Calculated properties

r2SCAN+rVV10 gives Se3TeW2 (No. 11) a calculated bandgap energy of 0.78 eV.
DFT (PBE) predicts that a bct elemental tin(110) slab (No. 139) (d_slab = 10.3 Å) has a calculated bandgap energy of 0.00 eV. Experiment gives bulk Sn (α, Fd-3m) a band gap of 0.0 eV (300 K).
HSE06@PBE gives an AlAs3GaIn(010) slab (No. 8) (d_slab = 6.2 Å) a calculated bandgap energy of 1.07 eV.
HSE06+D3(BJ) predicts that an Al3AsPSb(11-20) slab (No. 156) (d_slab = 8.2 Å) has a calculated bandgap energy of 1.55 eV.
HSE06+D3(BJ) gives Mg2Hg2SeTe3 (Pmm2) a calculated bandgap energy of 1.15 eV.
DFT (LDA) predicts that the (010) surface of Ag2CuAl (Cm) (5.9 Å film) has a calculated bandgap energy of 0.00 eV.
DFT (PBE) predicts that the (001) surface of HfZrO4 (P21) (10.5 Å film) has a calculated bandgap energy of 2.21 eV.
DFT (LDA) gives Br2Cl3Li5 (No. 166) a calculated bandgap energy of 5.17 eV.
DFT (LDA) gives Al8C3Si3 (No. 8) a calculated bandgap energy of 0.00 eV.
DFT (LDA) gives alpha-plumbous oxide (No. 129) a calculated bandgap energy of 1.26 eV. In the lab, PbO (P4/nmm) shows a band gap of 1.9 eV (tetragonal alpha-PbO, optical measurement).
HSEsol gives a free-standing 2D crystal of O4SSeTiZr a calculated bandgap energy of 1.74 eV.
DFT (r2SCAN) predicts that a rock-salt titanium(III) nitride(110) slab (No. 225) (d_slab = 13.4 Å) has a calculated bandgap energy of 0.00 eV. Experiment gives bulk TiN (rock-salt (B1), Fm-3m) a band gap of 0 eV (a metal, no gap).
DFT (LDA) predicts that CdHgSe4Zn2 (No. 25) has a calculated bandgap energy of 0.19 eV.
hybrid DFT (HSE06) gives FeSi-type ruthenium monosilicide (remark: doubtful: the step to a band edge, which was taken from another method's bands, may not hold here) a calculated bandgap energy of 0.66 eV. In the lab, it shows a band gap of 0.26 eV (electrical transport).
SCAN gives the (100) surface of NbAs (I41md) (3.4 Å film) a calculated bandgap energy of 0.00 eV. In experiments on bulk NbAs (I41md), the band gap is 0 eV (metallic, no gap).
DFT (PBEsol) predicts that a B2NP(11-20) slab (No. 160) (d_slab = 8.7 Å) (remark: doubtful: the gap is so narrow that the bands may be crossed or inverted) has a calculated bandgap energy of 0.11 eV.